KInHf2Se6 in Amm2 / GGA-PBE / formation energy per atom: -0.91 eV/atom
orthorhombic tridymite (SiO2) in C2221, -3% strain applied along the [010] axis / non-SCC DFTB (tight binding) / average volume per atom: 14.0 A^3/atom; vs lab value: unstrained SiO2 (C2221): volume = 15.08 Å³/atom (diffraction)
CrSBr, freestanding sheet, uniaxially strained in-plane by +2.4%, normal to a shortest lattice vector, remaining dimensions unchanged / r²SCAN / average distance from each atom to its closest neighbor: 2.429 Å / height difference Δz between the highest and lowest atoms: 5.574 Å / shortest bond length from Cr to its first coordination sphere: 2.387 Å / maximum distance from Cr to its first-shell neighbors: 2.511 Å
monoclinic ScInSi2O7 in C2/c / MACE-MPA-0 (machine-learned potential) / formation energy per atom: -2.87 eV/atom
rhombohedral AsSb3Se3Te3 in R3m / SevenNet-0+D3(BJ) (machine-learned potential) / average volume per atom: 28.0 A^3/atom
rhombohedral TiBiFe2O6 in R3, +3% biaxial strain parallel to (0001) / GGA-PBEsol / maximum spin magnetic moment on a single atom: 3.562 Bohr magnetons / average in-plane normal stress (+ tensile, − compressive): 7.303 GPa
fluorite-type NiSi2, -2% strain applied along the [110] axis / GGA-PBEsol / frequency of the lowest Γ-point optical mode (negative values denote imaginary frequencies): 305.4 cm⁻¹
orthorhombic Ti3NbN4 in Cmmm / GGA-PBEsol (remark: without LO-TO splitting) / highest-frequency Γ mode without LO–TO splitting: 610 cm⁻¹
Sr2TiSnO6 in I4/m, -2.4% biaxial strain in the (001) plane / optB88-vdW / E_strained − E_unstrained: 13.19 meV atom⁻¹ / average in-plane normal stress (+ tensile, − compressive): -6.992 GPa
hexagonal ZnS / LDA / elastic modulus C33: 163.3 GPa / elastic modulus C44: 30.20 GPa / isotropic Poisson ratio (VRH): 0.317 / speed of sound (longitudinal, polycrystalline): 5.576 km/s / vt (polycrystal): 2.887 km/s / elastic Debye temperature θD: 363.5 K; vs lab value: C33 = 140 GPa (single crystal, ultrasonic), C44 = 28.6 GPa, Poisson's ratio = 0.31 (single crystal); ZnS (F-43m): transverse speed of sound = 2.776 km/s (295 K, Voigt-Reuss-Hill average of measured elastic constants); ZnS (phase not stated): Debye temperature = 315 K (calorimetric, limit T to 0 K); ZnS (β, F-43m): longitudinal speed of sound = 5.51 km/s
W in Im-3m / LDA / density of states at the Fermi energy: 0.476 states/eV per atom / avg. Fermi velocity vF: 8.092 10⁵ m/s
CsCl-type LiHg in Pm-3m, on the lattice of LiIn / GGA-PBEsol / average distance from each atom to its closest neighbor: 2.892 Å / Hg-site bond length averaged over the 8 nearest neighbours: 2.892 Å
orthorhombic ScPb2TaO6 in Pmm2 / MACE-MPA-0 (machine-learned potential) (remark: without LO-TO splitting) / highest-frequency Γ mode without LO–TO splitting: 704 cm⁻¹; vs lab value: ScPb2TaO6 (Fm-3m): highest zone-centre phonon = 823 cm⁻¹ (single crystal, Raman scattering)
Pb5S4Se in Immm / r²SCAN (remark: doubtful: it includes the strain energy of another functional's geometry) / formation energy per atom: -0.67 eV/atom
trigonal ZnGe2ZrO5 in P3m1 / rev-vdW-DF2 (remark: doubtful: the gap is so narrow that the bands may be inverted) / hole effective mass (harmonic mean over directions): 0.738 m_e
orthorhombic ordered Mg0.2Zn0.8O in Imm2, +2.4% strain applied along the [010] axis / r²SCAN / E_strained − E_unstrained: 2.200 meV atom⁻¹ / σ (uniaxial, tension positive): 2.541 GPa
wurtzite AlAs in P63mc, +3% biaxial strain in the (0001) plane, other dimensions held / LDA / calculated lowest direct band-gap energy E_dir: 1.234 eV; vs lab value: unstrained AlAs (zincblende, F-43m): smallest direct gap = 3.14 eV (300 K, transmission)
trigonal TaW2MoN4 in P3m1, +1.2% biaxial strain parallel to (0001) / r²SCAN / DOS near EF (about ±0.2 eV): 0.683 states/eV per atom
tetragonal SnWTe8 in P422, lattice fixed to that of TiWTe8 / GGA-PBEsol (remark: without LO-TO splitting) / highest-frequency Γ mode without LO–TO splitting: 160 cm⁻¹
trigonal GaBP2 in P3m1 / MS2 / conduction-band effective mass: 0.31 m_e
rhombohedral K2Fe3ZrF12 in R-3m / r²SCAN / net magnetic moment μ: 0.22 Bohr magnetons per atom
tetragonal TaN in I41md / r²SCAN / lattice parameter a: 2.906 Å / cell length c: 10.25 Å / mass per unit volume: 14.96 g/cm3 / average distance from each atom to its closest neighbor: 2.218 Å / shortest bond length from N to its first coordination sphere: 2.218 Å / maximum distance from N to its first-shell neighbors: 2.258 Å; vs lab value: TaN (hexagonal, P-62m): density = 14.36 g/cm³ (theoretical density)
orthorhombic ordered W0.25Mo0.75S2 in Imm2, +0.75% strain applied along the [100] axis / PBE+D3(BJ) / hole effective mass (harmonic mean over directions): 0.696 m_e / E_strained − E_unstrained: 0.608 meV atom⁻¹ / σ (uniaxial, tension positive): 1.626 GPa
trigonal ordered CuAl0.5Ga0.5O2 in P-3m1 / GGA-PBEsol / bulk modulus: 174 GPa
AlN in F-43m, +1% biaxial strain in the (111) plane / MEAM (force field) / frequency of the lowest Γ-point optical mode (negative values denote imaginary frequencies): 786.6 cm⁻¹
tetragonal CuSiP2 in I-42d, -1.2% biaxial strain parallel to (001) / GGA-PBE / relative change in the (001) interplanar spacing: 1.472 %
cubic SnZrO3 in Pm-3m, lattice fixed to that of PbZrO3 / LDA / conduction-band effective mass: 0.24 m_e
rhombohedral Ti3AlO6 in R3 / GGA-PBEsol / average volume per atom: 9.8 A^3/atom
hexagonal LaRu3Si2 in P6/mmm, pressurized to 4 GPa / GGA-PBE (remark: without LO-TO splitting) / highest-frequency Γ mode without LO–TO splitting: 426 cm⁻¹
monoclinic MnGeS2 in C2/m / GGA-PBE / net magnetic moment μ: 0.00 Bohr magnetons per atom
monoclinic ordered MgSn0.5Si0.5N2 in C2 / r²SCAN / conduction-band effective mass: 0.28 m_e
Na4GeCS6 in Cm / GGA-PBE (remark: without LO-TO splitting) / highest-frequency Γ mode without LO–TO splitting: 931 cm⁻¹